Computed values

Compound; Symmetry; Theory; Result; experimental value
chalcopyrite MgSiAs2; I-42d; DFT-PBEsol; "theoretical density 3.590 g cm⁻³; average distance from each atom to its closest neighbor 2.425 Å; unit-cell edge length a 5.936 Å; c-axis lattice parameter 10.62 Å; mean bond length between the As site and its 2 nearest neighbours 2.361 Å"; a = 5.908, c = 10.6 Å
AlN; Fm-3m; DFT-PBEsol; "theoretical density 4.103 g cm⁻³; average distance from each atom to its closest neighbor 2.024 Å; unit-cell edge length a 4.049 Å; mean bond length between the Al site and its 6 nearest neighbours 2.024 Å"; "a = 4.045 Å (powder); AlN (2H, P63mc): density 3.26 g/cm³"
Mg5CdO6; No. 12; DFT-PBE; "theoretical density 4.423 g cm⁻³; average distance from each atom to its closest neighbor 2.129 Å; unit-cell edge length a 16.03 Å; unit-cell parameter b 3.068 Å; c-axis lattice parameter 5.341 Å; β (conventional cell) 109.4 deg"; -
WC-type TaC; No. 187; DFT-PBE; "theoretical density 13.81 g cm⁻³; average distance from each atom to its closest neighbor 2.275 Å; unit-cell edge length a 3.050 Å; c-axis lattice parameter 2.879 Å; mean bond length between the Ta site and its 6 nearest neighbours 2.275 Å"; TaC (fcc, Fm-3m): density 14.5 g/cm³
Sn4SSeTe2; No. 25; DFT-PBE; "theoretical density 5.842 g cm⁻³; average distance from each atom to its closest neighbor 2.985 Å; unit-cell edge length a 4.349 Å; unit-cell parameter b 6.232 Å; c-axis lattice parameter 8.822 Å; mean bond length between the Sn site and its 6 nearest neighbours 3.109 Å"; -
WReS3Se; P3m1; PBE+D3(BJ); "theoretical density 8.476 g cm⁻³; average distance from each atom to its closest neighbor 2.422 Å; unit-cell edge length a 3.177 Å; c-axis lattice parameter 24.43 Å; mean bond length between the W site and its 6 nearest neighbours 2.440 Å"; -
L12 NbCo3; No. 221; DFT-PBE; "theoretical density 9.367 g cm⁻³; average distance from each atom to its closest neighbor 2.566 Å; unit-cell edge length a 3.629 Å; mean bond length between the Co site and its 12 nearest neighbours 2.566 Å"; -
CsCl-type CoSi; -; DFT-PBEsol; "theoretical density 6.855 g cm⁻³; average distance from each atom to its closest neighbor 2.392 Å; unit-cell edge length a 2.762 Å; d_min(Co–any atom) 2.392 Å"; CoSi (P213): density 6.56 g/cm³ (300 K)